DFT results

- cesium hexafluoroiodate(V) [R-3m]: AM05 elastic constant C11 15.96 GPa, elastic constant C12 6.80 GPa, elastic constant C13 5.58 GPa, elastic constant C33 15.78 GPa, elastic constant C44 1.72 GPa
- 1T-tantalum disulphide: MACE-MPA-0 (machine-learned potential) (remark: doubtful: it includes the strain energy of another functional's geometry) ΔE relative to P-6m2 23.78 meV/atom
- xenon [Im-3m]: r2SCAN+D3(BJ) (remark: doubtful) hole effective mass (harmonic mean over directions) 1.600 m_0
- CsKIn2F6 [R3], +2.4% biaxial strain in the (10-10) plane: hybrid DFT (HSE06) calculated Eg 4.1 eV
- Hf2Ni3Si4 [P-3m1]: DFT (r2SCAN) ΔHf -0.4 eV/atom
- Ba7Ga3O2 [Cmmm]: hybrid DFT (HSE06) volume per atom 32 Å^3/atom
- ordered Cd0.75Hg0.25Se0.5Te0.5 [Amm2]: DFT (r2SCAN) hole effective mass (harmonic mean over directions) 0.124 m_0, median optical transition energy 4.038 eV
- Ti2MnIn [P4/mmm]: DFT (r2SCAN) a-axis length 3.082 Å, length of lattice vector c 6.715 Å, mass density 6.910 g/cc, average nearest-neighbour interatomic distance 2.670 Å, shortest bond length from Ti to its first coordination sphere 2.580 Å, longest Ti–X distance (X = first-shell neighbor) 3.082 Å
- TiV2CN2 [I4/mmm]: DFT-LDA D(E) averaged from about 0.4 eV below to about 0.4 eV above EF 0.634 states/eV per atom
- Fe3Co2Ni [P-3m1]: EAM (force field) (remark: without LO-TO splitting) maximum zone-center phonon frequency (no LO-TO splitting) 286 cm⁻¹
- NaScSn2O6 [R3]: vdW-DF-C09 conduction-band effective mass 0.40 m_0
- AmO2 [Fm-3m]: PBEsol+SOC maximum atom-resolved spin moment 4.843 μB, largest absolute orbital contribution to an atom's magnetic moment 1.611 μB
- AgAu2InSb2 [P-4m2]: DFT-LDA (remark: doubtful: it includes the strain energy of another functional's geometry) ΔHf -0.1 eV/atom
- cubic tungstia, under 5 GPa: DFT-LDA volume per atom 13 Å^3/atom [measured: WO3 (P21/c) at ambient pressure: volume 13.24 Å³/atom (diffraction)]
- YCoZn4 [F-43m], under 7.5 GPa: hybrid DFT (HSE06) volume per atom 15 Å^3/atom
- ordered Zr0.5Ti3.5AuAg [I4mm], +0.75% (001) biaxial strain: DFT (r2SCAN) D(E) averaged from about 0.4 eV below to about 0.4 eV above EF 0.669 states/eV per atom, strain energy Es 0.469 meV/atom, direction-averaged in-plane stress σip (positive for tension) 0.724 GPa
- rhombohedral dibismuth triselenide, +3% axial strain in the [1-100] direction: rev-vdW-DF2 (remark: doubtful: the gap is so narrow that the bands may be crossed or inverted) calculated Eg 0.1 eV [measured: unstrained Bi2Se3 (rhombohedral, R-3m): band gap 0.3 eV (single crystal)]
- TiNiGe [P-62m]: DFT (r2SCAN) ΔHf -0.7 eV/atom
- Ga3AlPSb3 [R3m], -0.5% biaxial strain in the (0001) plane: DFT-LDA D(E) averaged from about 0.2 eV below to about 0.2 eV above EF 0.043 states/eV per atom
- K3BBi2 [C2/c]: WC hole effective mass (harmonic mean over directions) 0.565 m_0
- LiSr2AgP2 [Pmma]: hybrid DFT (HSE06) calculated Eg 1.1 eV
- HfWO5 [C2/m]: AM05 volume per atom 14 Å^3/atom
- LuNi2 Laves phase [Fd-3m], on the lattice of PuNi2: DFT (PBEsol) bulk modulus B 141 GPa
- W4Ru2CoCu [Amm2]: DFT (r2SCAN) D(E) averaged from about 0.2 eV below to about 0.2 eV above EF 0.630 states/eV per atom